Calculated properties

Calculations on Ti2CN (Pmm2) (-1.2% (100) biaxial strain) with GFN1-xTB (tight binding) yield an energy relative to the unstrained cell of 4.380 meV/atom and a mean in-plane stress, positive in tension of -5.992 GPa.

Calculations on 2H-InAs with GFN1-xTB (tight binding) yield a volume of 28.1 Å³/atom. Measurements on InAs (F-43m) find a volume of 27.79 Å³/atom (diffraction).